First-principles data

At the PBEsol level, CaCd (space group R-3m) shows an a of 3.785 Å, a c lattice constant of 14.47 Å, a theoretical density of 4.232 g/cm^3 and a ⟨dNN⟩ of 3.254 Å. According to mBJ, Mg2SnGeN4 (space group Pc) (-0.75% biaxial strain in the (100) plane) has an electron band mass of 0.29 m₀. According to LDA, rutile GeO2 (space group P42/mnm) has a V/N of 9.2 A^3/atom. When it is measured, the volume is 9.21 Å³/atom (diffraction). At the PBEsol level, Sr2ZrHfO6 (space group Fm-3m) shows a V/N of 14.0 A^3/atom. According to r2SCAN+D3(BJ), trigonal HfTiS₄ (space group P3̄m1) (-1% equibiaxial strain in (0001)) has a V/N of 20.3 A^3/atom. At the WC level, NaLiS2 (space group P3m1) (-1.5% biaxial strain in the (0001) plane) shows an electron band mass of 0.46 m₀. At the r2SCAN level, B5P3As2 (space group Imm2) shows a computed Eg^dir of 1.470 eV. According to WC, tetragonal HgCd₂SeTe₂ (space group I4̄m2) has a G_Hill of 13.06 GPa, an aggregate Young's modulus Y (VRH) of 36.07 GPa, a C11 of 72.68 GPa, a C12 of 32.59 GPa, a C13 of 46.05 GPa and a C33 of 60.54 GPa.